Simulation summary

TiMo$_{3}$CN$_{3}$ (P3m1, no. 156), (11$\bar{2}$0) plane strained biaxially by -2.25%, remaining dimensions unchanged by GGA-PBE => density of states within about 0.4 eV of the Fermi energy 0.432 states/eV per atom, strain energy 27.76 meV per atom, half-trace of the in-plane stress tensor (compression negative) -20.23 GPa
TaMo$_{2}$N$_{3}$ (C2/m, no. 12), 7.5 GPa by GGA-PBE => density of states within about 0.4 eV of the Fermi energy 0.583 states/eV per atom
TaNbN2 (Imm2) by GGA-PBEsol => density of states within about 0.4 eV of the Fermi energy 0.093 states/eV per atom, total-energy difference E − E(ordered Pmm2) 1.540 meV per atom
Ag9InSnBi (P3m1) by PW91 => density of states within about 0.4 eV of the Fermi energy 0.327 states/eV per atom
WSi$_{3}$C$_{4}$ (P3m1, no. 156), (0001) plane strained biaxially by +2.25%, remaining dimensions unchanged by GGA-PBE => density of states within about 0.4 eV of the Fermi energy 0.197 states/eV per atom, strain energy 17.96 meV per atom, half-trace of the in-plane stress tensor (compression negative) 10.96 GPa
Mn (Fmmm), at 10 GPa by GGA-PBEsol => density of states within about 0.4 eV of the Fermi energy 1.723 states/eV per atom, maximum site-projected spin moment 1.197 μ_B [expt.: Mn (I-43m) at ambient pressure: ordered moment = 0.6 μB (for Mn)]
WCu$_{9}$Al$_{2}$ (P$\bar{3}$m1, no. 164), 2.5 GPa by GGA-PBEsol => density of states within about 0.4 eV of the Fermi energy 0.323 states/eV per atom
Hf$_{3}$CN$_{2}$ (P2/m, no. 10) by PBE+SOC => density of states within about 0.4 eV of the Fermi energy 0.249 states/eV per atom
VSn$_{3}$S$_{7}$Se (P3m1, no. 156), (0001) biaxial strain, ε = +2% by LDA => density of states within about 0.4 eV of the Fermi energy 0.317 states/eV per atom, degree of spin polarisation around E$_{F}$ 69.47 %, maximum site-projected spin moment 1.616 μ_B
ordered Si$_{0.5}$Ge$_{0.25}$Sn$_{0.25}$ (Cm, no. 8), (001) biaxial strain, ε = -0.5% by GGA-PBE => density of states within about 0.4 eV of the Fermi energy 0.089 states/eV per atom, strain energy 0.607 meV per atom, half-trace of the in-plane stress tensor (compression negative) -0.754 GPa
SnCdO$_{2}$ (P4mm, no. 99) by r²SCAN => density of states within about 0.4 eV of the Fermi energy 0.291 states/eV per atom
TaWS$_{2}$Se$_{2}$ (P3m1, no. 156) by GGA-PBEsol => density of states within about 0.4 eV of the Fermi energy 0.346 states/eV per atom
MoSiC$_{2}$ (P3m1, no. 156), P3m1 chemical order, 12% hetero-pairs by revPBE => density of states within about 0.4 eV of the Fermi energy 0.408 states/eV per atom
W$_{3}$Nb$_{3}$Al$_{2}$C$_{4}$ (P3m1, no. 156), at the lattice parameters of Ti$_{3}$Nb$_{3}$Al$_{2}$C$_{4}$ by GGA-PBE => density of states within about 0.4 eV of the Fermi energy 0.493 states/eV per atom
Al$_{5}$BN$_{3}$Sb$_{3}$ (Cm, no. 8), 3 GPa by GGA-PBE (remark: doubtful) => density of states within about 0.4 eV of the Fermi energy 0.203 states/eV per atom
Mo$_{2}$Si$_{5}$C$_{7}$ (R3m, no. 160), 2 GPa by GGA-PBEsol => density of states within about 0.4 eV of the Fermi energy 0.267 states/eV per atom
Mn$_{3}$Co$_{2}$Ni$_{7}$ (P2/m, no. 10), (001) biaxial strain, ε = +1.6% by AM05 => density of states within about 0.4 eV of the Fermi energy 1.364 states/eV per atom, degree of spin polarisation around E$_{F}$ 10.49 %, maximum site-projected spin moment 2.904 μ_B
TaNb$_{5}$C$_{6}$ (P$\bar{6}$, no. 174), at the lattice parameters of TaNb$_{5}$N$_{6}$ by r²SCAN => density of states within about 0.4 eV of the Fermi energy 0.539 states/eV per atom
HfTi$_{5}$N$_{6}$ (C2/m, no. 12), (010) biaxial strain, ε = +0.8% by LDA => density of states within about 0.4 eV of the Fermi energy 0.402 states/eV per atom, strain energy 2.271 meV per atom, half-trace of the in-plane stress tensor (compression negative) 4.927 GPa
ZrTa$_{2}$C$_{3}$ (Immm, no. 71) by GGA-PBE => density of states within about 0.4 eV of the Fermi energy 0.291 states/eV per atom
Ti$_{8}$C$_{5}$ (R$\bar{3}$m, no. 166) by RPBE => density of states within about 0.4 eV of the Fermi energy 0.509 states/eV per atom
Ba$_{3}$Fe$_{2}$O$_{5}$Se (P4/mmm, no. 123) by GGA-PBEsol => density of states within about 0.4 eV of the Fermi energy 0.397 states/eV per atom, degree of spin polarisation around E$_{F}$ -26.55 %, maximum site-projected spin moment 3.228 μ_B
NiCr2O4 (Fd-3m), -1.5% uniaxial strain along [001] by GGA-PBEsol => density of states within about 0.4 eV of the Fermi energy 0.514 states/eV per atom, degree of spin polarisation around E$_{F}$ 97.43 %, maximum site-projected spin moment 2.241 μ_B, strain energy 0.575 meV per atom, stress along the uniaxial loading direction (positive for tension) -1.238 GPa [expt.: unstrained NiCr2O4 (Fddd): ordered moment = 1.83 μB (for Ni, 2 K, neutron powder diffraction)]
Ge$_{2}$C (P3m1, no. 156) by GGA-PBE => density of states within about 0.4 eV of the Fermi energy 0.279 states/eV per atom